Compound & Space group & System & Method & Result & measured \\
\hline
IrGa$_4$Al & #140 & biaxial ε$_∥$ = -2.4%, (001) plane & HSE06 & density of states within about 0.4 eV of the Fermi energy 0.316 states/eV per atom; strain energy E$_s$ 11.22 meV atom⁻¹; mean biaxial stress (tension positive) -4.314 GPa & - \\
C$_4$H$_8$CuN$_2$O$_4$ & #14 & pressure: 6 GPa & HSE06+D3 & magnetic moment per atom 0.05 μ_B/atom & - \\
AgInTeSe & C2 & - & vdW-DF & calculated energy band gap 0.24 eV & - \\
Fe$_2$Au$_6$Li & #12 & - & mBEEF & calculated energy band gap 0.00 eV & - \\
Rb$_3$KMg$_2$Pb$_2$ & #6 & - & AM05 & V/N 42.6 Å³ per atom & - \\
fct CoPt & - & under +2.25% shear between [100] and [001] & r2SCAN & average distance from each atom to its closest neighbor 2.636 Å; shortest Co–X distance (X in the first shell) 2.636 Å; maximum distance from Co to its first-shell neighbors 2.678 Å & - \\
Mg6STe5 & P3m1 & - & PBEsol & m$_h$* (harmonic average over directions) 0.563 m₀; VRH shear modulus G 11.66 GPa; Hill Young's modulus E$_H$ 31.75 GPa; C11 54.80 GPa; C12 31.31 GPa & - \\
La$_4$Ti$_3$O$_{12}$ & #148 & - & MACE-MPA-0 (machine-learned potential) & V/N 12.5 Å³ per atom & volume = 12.33 Å³/atom (diffraction) \\
Zr5SSe4Te5 & P3m1 & - & N12 & calculated energy band gap 0.00 eV & - \\
Fe$_2$Si & #164 & biaxial ε$_∥$ = +0.5%, (0001) plane & MACE-MPA-0 (machine-learned potential) & V/N 11.0 Å³ per atom & - \\
NbAg$_4$ & #87 & - & r2SCAN & C33 156.3 GPa; C44 47.75 GPa; ν$_H$ 0.381; longitudinal acoustic velocity (polycrystalline average) 4.133 km s⁻¹; transverse sound velocity v$_t$ of the polycrystalline aggregate 1.810 km s⁻¹; Debye characteristic temperature from elastic data 235.5 K & - \\
RuNiPtGa & #216 & lattice fixed to that of RuNiPtAl & LDA & calculated energy band gap 0.00 eV & - \\
MnCoGe & #194 & -2.25% uniaxial deformation along [11-20], cell otherwise fixed & MACE-MPA-0 (machine-learned potential) & strain energy E$_s$ 6.378 meV atom⁻¹; uniaxial stress σ (positive in tension) -7.371 GPa & - \\
LaY$_5$Sc$_2$O$_{12}$ & #1 & pressure: 6 GPa & LDA & calculated energy band gap 4.40 eV & - \\
Hf$_3$Zr$_2$N$_4$ & #12 & - & PBEsol & V/N 12.8 Å³ per atom & - \\
Ca4SiGe3 & Cm & on the lattice of Sr4SiGe3 & PBEsol & Debye characteristic temperature from elastic data 303.2 K & - \\